{"formula": "AlTiN2", "sg": "R-3m", "xc": "r2SCAN", "density [g/cm³]": 4.79, "energy above competing phases [meV/atom]": 216, "cohesive energy [eV/atom]": 6.03, "states at Fermi level [per eV per atom]": 0.32}
{"formula": "copper molybdate-III", "xc": "HSE06, on the structure from r2SCAN+U, of the electrons alone, at long wavelengths", "birefringence": 0.286, "refractive index": 2.292}
{"formula": "HgIn₄P₄S", "sg": "R3m, no. 160", "xc": "r2SCAN's bands fitted to HSE06's (with spin-orbit coupling)", "band gap of the bands used, in HSE06 with spin-orbit coupling [eV]": 1.12}
{"formula": "zinc-blende ZnS", "xc": "PBEsol, with HSE06's band energies", "acoustic phonons' share of the electrons' resistance, to the nearest 5% [%]": 0.00, "momentum relaxation time of electrons [fs]": 53, "electron mobility from full matrix elements, along the best axis [cm²/(V s)]": 440, "size of the Seebeck coefficient with 10¹⁸ electrons per cm³, by that model [μV/K]": 240, "electrons' density-of-states mass on HSE06's bands [mₑ]": 0.20, "acoustic phonons' share of the holes' resistance, to the nearest 5% [%]": 10}
{"formula": "Ho₂CdTe₄", "sg": "Fd3̄m, no. 227", "xc": "r2SCAN", "energy of formation [eV per atom]": -1.3}
{"formula": "LiBeAs", "sg": "P4/nmm, no. 129", "xc": "rev-vdW-DF2", "volume [Å³ per atom]": 14, "experimental value": "volume = 14.57 Å³/atom (diffraction)"}
{"formula": "rock-salt SnAs", "sg": "Fm-3m", "xc": "anisotropic Eliashberg theory in r2SCAN", "superconducting temperature by anisotropic Eliashberg theory in r2SCAN [K]": 1.6, "experimental value": "superconducting temperature = 3.5 K (NaCl structure)"}
{"formula": "LiNbB₄", "sg": "P6/mmm, no. 191", "xc": "r2SCAN", "volume [Å³ per atom]": 9}